DFT results

Q: What does HSE06 give for Pb3SrTa2O9 (P-3m1)?
A: The computed minimum vertical band gap is 3.882 eV.

Task: estimate the PBEsol result for ordered Ge0.375Sn0.375Si0.25 (Cm) (biaxially strained by +0.5% in the (001) plane) (remark: doubtful: the gap is so narrow that the bands may be crossed or inverted).
Answer: computed minimum vertical band gap 0.083 eV

Task: estimate the HSE06 result for Hf6Co4Cu5Au (Amm2) (under 12 GPa).
Answer: density of states within about 0.4 eV of the Fermi energy 0.399 states/eV per atom

Q: What does r2SCAN+SOC give for HfCr2In (P4/mmm) (remark: not the ground state)?
A: The net magnetic moment μ is 1.2 Bohr magnetons per atom.

Q: What does PET-OMAD-S (machine-learned potential) give for In2Al4N3As3 (Cm)?
A: The bulk modulus K is 95 GPa.

Q: What does PET-MAD-S 1.6 (machine-learned potential) give for SnGe10C3 (Imm2)?
A: The average volume per atom is 19 Å3/atom.

Task: estimate the SCAN+rVV10 result for ordered SnSe1.5Te0.5 (P-6m2) (constrained to the Ti2Se3Te lattice).
Answer: density of states within about 0.4 eV of the Fermi energy 0.437 states/eV per atom

Q: What does BEEF-vdW give for Fe2ZnAl (I4/mmm) (ferromagnetically ordered)?
A: The density of states within about 0.4 eV of the Fermi energy is 0.650 states/eV per atom, the electron spin polarization in an energy window around EF is -53.89 % and the maximum local spin moment is 2.368 Bohr magnetons.

Task: estimate the PBEsol result for ZnNiN (P4/mmm) (on the lattice of MgNiN).
Answer: net magnetic moment μ 0.0 Bohr magnetons per atom

Q: What does HSE06 give for TiCr2AlC2 (P63/mmc) (-1% uniaxial strain along [0001])?
A: The net magnetic moment μ is 0.7 Bohr magnetons per atom.

Task: estimate the r²SCAN result for Nb2Co3Cu (R-3m) (biaxially strained by -2% in the (10-10) plane).
Answer: average volume per atom 12 Å3/atom

Q: What does PBEsol+DMFT give for In2CuMnS4 (Pmm2)?
A: The largest local d moment surviving at long times in the paramagnet is 3.908 Bohr magnetons and the maximum short-time (τ = 0) d-shell moment is 3.972 Bohr magnetons.

Task: estimate the r2SCAN+SOC result for ZrSi2 (P6222).
Answer: average volume per atom 17 Å3/atom
Experimentally, ZrSi2 (Cmcm) has a volume of 16.79 Å³/atom (diffraction).

Q: What does r²SCAN give for ScInPbCl6 (P312) (uniaxial strain ε = +1% along [0001])?
A: The average volume per atom is 32 Å3/atom.

Q: What does vdW-DF give for KRuO3 (P21/c) (remark: doubtful: it includes the strain energy of another functional's geometry)?
A: The heat of formation is -1.5 eV per atom.

Q: What does MGGAC give for As (R-3m)?
A: The density of states within about 0.2 eV of the Fermi energy is 0.093 states/eV per atom.

Task: estimate the optB86b-vdW result for Ca2Au2Ga3Al (Cm) (under 8 GPa).
Answer: density of states within about 0.2 eV of the Fermi energy 0.293 states/eV per atom

Q: What does TASK give for Zr6PtAl2 (P-62m)?
A: The density of states within about 0.2 eV of the Fermi energy is 0.886 states/eV per atom.

Task: estimate the r²SCAN result for TaN (P63mc).
Answer: a 3.138 Å, length of lattice vector c 6.097 Å, mass density 12.45 g/cm³ and average nearest-neighbour interatomic distance 1.966 Å
Measurements on TaN (ε, hexagonal, P-62m) find a density of 13800 kg/m³.

Q: What does HSE06+D3(BJ) give for C10H4Br2N4S4 (P21/c)?
A: The effective mass of electrons is 1.54 m_0.

Q: What does MS1 give for Pb5BeS3Se3 (P3m1) (constrained to the Hg5BeS3Se3 lattice)?
A: The computed minimum vertical band gap is 0.660 eV.

Q: What does rVV10 give for C4Cl3CoO4Ge (R3) (at 2 GPa) (remark: doubtful)?
A: The orientationally averaged effective hole mass (harmonic average) is 5.634 m_0.

Q: What does BLYP give for Co7AgCuSn3 (Imm2)?
A: The density of states within about 0.4 eV of the Fermi energy is 1.165 states/eV per atom, the electron spin polarization in an energy window around EF is -61.62 % and the maximum local spin moment is 1.623 Bohr magnetons.

Q: What does PBEsol give for RbLi3Ta4O12 (Im-3)?
A: The VRH Poisson's ratio is 0.169, the longitudinal wave velocity of the polycrystalline aggregate is 6.125 km s⁻¹, the transverse wave speed cT in a polycrystalline solid is 3.867 km s⁻¹ and the Debye temperature ΘD from the average sound velocity is 566.3 K.